First-principles data

Q: What does r²SCAN give for Sn₂ZrSiGe₄ in Cm (Cm order with 0% unlike pairs)?
A: The mean density of states in a window of roughly ±0.4 eV centred on EF is 0.275 states/eV per atom and the energy relative to the Pm ordering is -98.55 meV per atom.

Task: estimate the r²SCAN result for TiAg₃ in Pm3̄m.
Answer: mean density of states in a window of roughly ±0.2 eV centred on EF 0.952 states/eV per atom, Fermi-surface average of vF 3.424 10⁵ m/s, spin polarisation of the electronic states near the Fermi level 48.13 % and largest single-site spin moment (m_max) 1.282 μ_B

Q: What does PBE+D3(BJ) give for Bi₇AsTe₄ in P3m1 (on the lattice of Bi7AsSe4)?
A: The ⟨dNN⟩ is 3.011 Å and the Te-site bond distance averaged over the first neighbor shell is 3.106 Å.

Q: What does r2SCAN+D3(BJ) give for Na₃V₆N₁₁ in P4bm (-2% uniaxial strain along [100])?
A: The conduction-band effective mass is 1.78 mₑ.

Task: estimate the revPBE result for CsPbI₂Br in Pmmm (started as Pmmm) (remark: doubtful: it includes the strain energy of another functional's geometry).
Answer: E_f -1.10 eV/atom

Q: What does PBE+D3(BJ) give for ordered AlSe₀.₅S₀.₅ in P3m1?
A: The min. optical phonon freq. at Γ (imag. as negative) is 23.04 cm-1.

Q: What does PET-OMAD-S (machine-learned potential) give for HfGe2SiO8 in Cmm2?
A: The cell volume per atom is 9.8 Å³/atom.

Task: estimate the r²SCAN result for In₆GaP₅As₂ in I4mm (+2.4% biaxial strain in the (001) plane, other dimensions held) (remark: doubtful: the average over energy may be far from the value at the Fermi level itself, and can even change the other way).
Answer: mean density of states in a window of roughly ±0.4 eV centred on EF 0.426 states/eV per atom

Q: What does GGA-PBEsol give for Ge3Si5 in Cmm2 (+1.6% uniaxial strain along [010])?
A: The min. optical phonon freq. at Γ (imag. as negative) is 85.51 cm-1.

Task: estimate the HSE06@PBE result for Ca₃CdO₄ in Cmmm (-0.5% uniaxial strain along [100]).
Answer: computed E_gap 4.25 eV

Task: estimate the r²SCAN result for bcc Ag.
Answer: cell volume per atom 17.5 Å³/atom
In the lab, Ag (Fm-3m) shows a volume of 17.06 Å³/atom (diffraction).

Task: estimate the GGA-PBE result for ordered ZnS₀.₅Se₀.₅ in P4̄m2.
Answer: conduction-band effective mass 0.13 mₑ